compound  symmetry  case  experiment  theory  remark  highest optical phonon frequency at Γ [cm⁻¹]
Bi2SSe2  R-3m  -  -  PET-OMAD-S+D3(BJ) (machine-learned potential)  without LO-TO splitting  219
WAlO4  C2/m  -  -  DFT-r2SCAN  without LO-TO splitting  895
Li$_3$MoO$_3$F$_3$  R3, #146  +2% biaxial strain in the (0001) plane, other dimensions held  -  DFT-r2SCAN  without LO-TO splitting  927
Sr$_3$Ga$_2$SnPb  Imm2, #44  on the lattice of Sr3Ga2SnGe  -  DFT-PBEsol  without LO-TO splitting  271
Cs2Cu2Cl2IBr  Amm2  +3% uniaxial strain along [001]  -  DFT-PBEsol  without LO-TO splitting  252
InGa$_3$N$_3$As  P3m1, #156  -  -  DFT-r2SCAN  without LO-TO splitting  632
Y3PTe2  P-3m1  -  -  PET-OMat-S (machine-learned potential)  without LO-TO splitting  285
HfTiBS  P6$_3$mc, #186  -  -  DFT-PBEsol  without LO-TO splitting  594
Nb4Ir  I4/m  -  -  DFT-HSE06  without LO-TO splitting  271
Cu$_2$SiS$_3$  Cmc2$_1$, #36  -2% uniaxial strain along [100]  -  DFT-PBEsol  without LO-TO splitting  550
CaZnGeSe$_4$  I$\bar{4}$, #82  -  -  PET-MAD-S 1.6 (machine-learned potential)  without LO-TO splitting  287
ordered Ga$_{0.6}$Al$_{0.4}$As$_{0.2}$Sb$_{0.8}$  Imm2, #44  -1.5% uniaxial strain along [010]  -  DFT-r2SCAN  without LO-TO splitting  350
Mg$_4$InSn  P4/mmm, #123  -  -  DFT-PBEsol  without LO-TO splitting  232
CoIr3Sb4Se4  R3  -  -  SevenNet-0 (machine-learned potential)  without LO-TO splitting  185
NbRh  P4/mmm, #123  -  -  HISS  without LO-TO splitting  231
Cu$_2$NiSiS$_3$Te  Cm, #8  -  -  DFT-r2SCAN  without LO-TO splitting  484
Lu2S  P63mc  -  -  SevenNet-l3i5 (machine-learned potential)  without LO-TO splitting  216
La$_3$Y$_3$Bi$_3$Te$_2$Se  Cm, #8  -  -  DFT-PBEsol  without LO-TO splitting  163
CdI2-type SnSe$_2$  -  +1.5% uniaxial strain along [1-100]  -  r2SCAN+D3(BJ)  without LO-TO splitting  248
ordered AuCd$_{0.5}$Zn$_{1.5}$Al$_{0.5}$Ga$_{0.5}$S$_4$  P1, #1  -  -  DFT-r2SCAN  without LO-TO splitting  453
B33 NiTi  Cmcm  -  -  MACE-MPA-0 (machine-learned potential)  without LO-TO splitting  215
α-As$_2$Te$_3$  -  -1% biaxial strain in the (001) plane  unstrained As2Te3 (alpha, monoclinic, C2/m): highest zone-centre phonon = 200 cm⁻¹ (powder, 300 K, Raman spectroscopy)  PET-MAD-S 1.6+D3(BJ) (machine-learned potential)  without LO-TO splitting  201
ordered MgSn$_2$S$_{2.5}$Se$_{0.5}$  Pmm2, #25  -  -  DFT-PBEsol  without LO-TO splitting  284
Heusler MnFe$_2$Si  -  -1.6% biaxial strain in the (110) plane  -  DFT-PBEsol  without LO-TO splitting  387
Al$_3$NAs$_2$  I$\bar{4}$m2, #119  at 16 GPa  -  DFT-PBEsol  without LO-TO splitting  654
ZnGa$_2$Te$_4$  P$\bar{4}$2m, #111  -  -  DFT-r2SCAN  without LO-TO splitting  228
MoPt2-type WPt$_2$  -  +2% biaxial strain in the (001) plane  -  EAM (force field)  without LO-TO splitting  139
ordered Hf$_{0.5}$Ti$_{0.5}$SeTe  P$\bar{3}$m1, #164  +1.5% uniaxial strain along [11-20], other dimensions held  -  r2SCAN+D3(BJ)  without LO-TO splitting  268
Rb$_2$NiBr$_5$  I4mm, #107  -  -  DFT-PBEsol  without LO-TO splitting  283
NbW$_4$Mo  C2/m, #12  +3% uniaxial strain along [010], other dimensions held  -  DFT-r2SCAN  without LO-TO splitting  261
stannite-type Cu$_2$CdSiTe$_4$  -  +0.5% biaxial strain in the (001) plane  -  DFT-PBEsol  without LO-TO splitting  347
VRu2Zn  P4/mmm  -0.5% uniaxial strain along [110]  -  PET-MAD-S 1.6 (machine-learned potential)  without LO-TO splitting  284